Computed values

DFT-PBEsol gives zinc-blende GaSb in F-43m (remark: without LO-TO splitting) a top optical phonon of 226 cm⁻¹. In experiments on it, the highest zone-centre phonon is 225.6 cm⁻¹ (zinc blende, Raman scattering). DFT (LDA) gives orthorhombic HfZrGe2O8 in Pmm2, orthorhombic a hole mass (harmonic mean over directions) of 1.558 m_e. PBE+D3(BJ) predicts that SnS2 in Fd-3m has a bulk modulus of 43 GPa. Measurements on SnS2 (P-3m1) find a bulk modulus of 27.9 GPa. DFT-PBE gives rhombohedral BaAu4P2 in R-3m, rhombohedral a lattice constant a of 4.510 Å, a lattice constant c of 25.62 Å, a density of 10.90 g/cm³ and a mean distance to the nearest neighbour of 2.674 Å. PET-MAD-S 1.6 (machine-learned potential) predicts that tetragonal Ag2HgGeS4 in I-4, tetragonal has an energy of formation of -0.32 eV per atom. vdW-DF-cx predicts that monoclinic PdNi3SiGe3 in Pm, monoclinic (remark: doubtful: it includes the strain energy of another functional's geometry) has an energy of formation of -0.35 eV per atom. DFT-PBE predicts that L12 LaPd3 has a lowest optical phonon at the zone centre (negative if imaginary) of 92.64 cm⁻¹. DFT-PBE gives trigonal BaCd2P2 in P-3m1, trigonal a lattice constant a of 4.451 Å, a lattice constant c of 7.601 Å, a density of 5.400 g/cm³, a mean distance to the nearest neighbour of 2.804 Å, a shortest distance from Ba to its first shell of neighbours of 3.265 Å and a longest distance from Ba to its first shell of neighbours of 3.265 Å. As measured, it has a = 4.402 Å (powder, Guinier X-ray diffraction). GLLB-SC gives Na2H2SbCl in Pm (remark: doubtful) a hole mass (harmonic mean over directions) of 0.768 m_e. PBE0@PBE predicts that trigonal GaAlAs2 in P3m1, trigonal has a computed smallest direct gap of 2.187 eV. DFT (LDA) gives trigonal AlSc2N3 in P-3m1, trigonal a hole mass (harmonic mean over directions) of 0.434 m_e. SCAN predicts that Ta3AlC2 MAX phase (remark: doubtful: it includes the strain energy of another functional's geometry) has an energy of formation of -0.60 eV per atom. DFT-PBE gives SnO2 in I4/m a computed smallest direct gap of 0.802 eV. Experimentally, SnO2 (rutile, P42/mnm) has a band gap of 3.8 eV (powder, UV-vis-NIR diffuse reflectance). DFT-PBEsol gives rhombohedral Sc2InAlN4 in R-3m, rhombohedral ((0001)-plane biaxial strain: +2.4%, cell clamped out of plane) a mean distance to the nearest neighbour of 2.226 Å, a shortest distance from N to its first shell of neighbours of 2.176 Å and a longest distance from N to its first shell of neighbours of 2.320 Å. DFT-PBEsol gives tetragonal NbCoAl2 in P4/mmm, tetragonal (without spin polarization) a density of states within about 0.4 eV of the Fermi level of 0.805 states/eV per atom and an energy relative to the ferromagnetic start of 3.26 meV per Co atom. HSEsol gives an atomically thin sheet of BiSbSeTe2 (remark: doubtful) an ionization potential of 5.70 eV. PET-MAD-S 1.6 (machine-learned potential) gives cubic TiGe in Fm-3m, cubic (in the ZrGe lattice) a bulk modulus of 45 GPa. DFT-PBE gives cubic perovskite lead metastannate (P = 6 GPa) a volume of 13.4 Å³ per atom. In experiments on PbSnO3 (Fd-3m) at ambient pressure, the volume is 15.39 Å³/atom (diffraction). SevenNet-0 (machine-learned potential) predicts that orthorhombic Sc4GaN5 in Immm, orthorhombic has a lowest optical phonon at the zone centre (negative if imaginary) of 109.8 cm⁻¹. MS2 predicts that trigonal YbReMnSb2 in P3m1, trigonal (remark: 4f levels left out) has a computed band gap of 0.00 eV. SevenNet-0 (machine-learned potential) predicts that tetragonal LaFeAl2O6 in P4/mmm, tetragonal (remark: not the ground state) has a lowest optical phonon at the zone centre (negative if imaginary) of -242.9 cm⁻¹. SCAN predicts that Ti in Im-3m has a density of states within about 0.2 eV of the Fermi level of 2.207 states/eV per atom, a mean Fermi velocity of 3.049 10⁵ m/s and an energy relative to the P6/mmm structure of 149.2 meV/atom. DFT-PBEsol gives tetragonal BaSe2 (barium diselenide) in I4/mmm, tetragonal (remark: doubtful) a mean electronic relative permittivity of 6.370 and a long-wavelength refractive index (mean over directions) of 2.524. PET-OMat-S (machine-learned potential) predicts that NiCuAl3 in P3m1 has an elastic constant C44 of 72.93 GPa, a Poisson's ratio (Hill average) of 0.231, a longitudinal speed of sound in a polycrystal of 6.883 km/s, a transverse speed of sound in a polycrystal of 4.071 km/s and an elastic Debye temperature of 553.8 K.